Computed values

crystal, symmetry, method, remark, result, experiment
NiLaAs, I4₁md, DFT (r2SCAN), -, formation energy -1.17 eV per atom, -
ScHo₃S₆, R3, hybrid DFT (HSE06), 4f levels left out, computed least direct gap 3.38 eV, -
PbGeTe₂, R3m, DFT-PBE, -, formation energy -0.22 eV per atom, -
TlZnPO4, P21, DD-r2SCANH with spin-orbit coupling, -, computed band gap 6.21 eV, -
NiSi₃P₄, P4̄3m, DFT (r2SCAN), -, density 3.20 g/cm³; energy above competing phases 17 meV/atom; cohesive energy 4.31 eV/atom, -
NiU₂Sb₄, P4̄m2, DFT-PBE, -, formation energy -0.36 eV per atom, -
K₃P, P6₃/mmc, hybrid DFT (HSE06), -, computed least direct gap 0.91 eV, -
CuFeF6, P21/m, DFT (r2SCAN), -, volume 12.3 Å³ per atom, -
ScTh₃, Pm3̄m, DFT (r2SCAN), -, volume 30.6 Å³ per atom, -
ReMgH₈, C2/m, DFT-PBEsol, -, magnetic moment 0.00 μB per atom, -
HfOSe, P4/nmm, DFT (r2SCAN), -, magnetic moment 0.00 μB per atom, -
NaLiS, P4/nmm, DFT (r2SCAN), -, bulk modulus 38 GPa, -
CuRb₂As, Cmcm, DFT-PBE, -, volume 32.4 Å³ per atom, -
spinel MnCr2S4, Fd-3m, hybrid DFT (HSE06), -, largest atomic moment 4.30 μB; magnetisation 0.98 T; lead of parallel spins over the best other order 5 meV per magnetic atom, "ordered moment 4.7 μB (powder, for Mn, 4.2 K, neutron diffraction), saturation moment per atom 0.186 μB (spinel, low temperature, canted Mn sublattice)"
U₆FePbO₁₆, Imm2, r2SCAN+U+rVV10, -, computed band gap 0.00 eV, -
Au₃TlSe₂, P3̄m1, hybrid DFT (HSE06), -, computed band gap 1.43 eV, -